Computed values

Within r²SCAN+SOC, Ba2LaRuO6 [R-3] (remark: not the ground state) is found to have a calculated E$_{gap}$ of 0.95 eV.

Within N12-SX, MgAg$_{2}$SiSe$_{4}$ [I-42m] ([001] axis strained uniaxially by -1.5%) is found to have a calculated E$_{gap}$ of 1.91 eV.

Within r²SCANh, strontium telluride [F-43m] is found to have a calculated E$_{gap}$ of 3.70 eV. Measurements on SrTe (Fm-3m) find a smallest direct gap of 3.6 eV (optical spectroscopy).

Within r²SCAN+rVV10, MgHfN$_{2}$ [I4$_{1}$/amd] is found to have a calculated E$_{gap}$ of 1.23 eV.

Within MS-B86bl, Sr3In2O6 [I4/mmm] is found to have a calculated E$_{gap}$ of 1.18 eV.

Within HSE, Ag$_{2}$SiS$_{3}$ [Cmc2$_{1}$] is found to have a calculated E$_{gap}$ of 2.36 eV.

CaMgPd2Ga2 [P-3m1] was studied in MS2, where its calculated E$_{gap}$ equals 0.00 eV.

Ca$_{3}$GaO [Pm-3m] (+1.6% biaxial strain parallel to (001), zero out-of-plane strain) was studied in r²SCAN+rVV10, where its calculated E$_{gap}$ equals 0.00 eV.

InMoO$_{4}$F [C2/m] (at p = 6 GPa) was studied in DD-RSH-CAM, where its calculated E$_{gap}$ equals 7.04 eV.

Within HISS+SOC, CsKAg2O4 [C2] is found to have a calculated E$_{gap}$ of 3.79 eV.

Pb$_{4}$Te$_{2}$BrCl$_{3}$ [Cm] was studied in LDA (VWN), where its calculated E$_{gap}$ equals 1.67 eV.

Within rVV10, AuTlBr$_{4}$ [C2/m] is found to have a calculated E$_{gap}$ of 0.62 eV.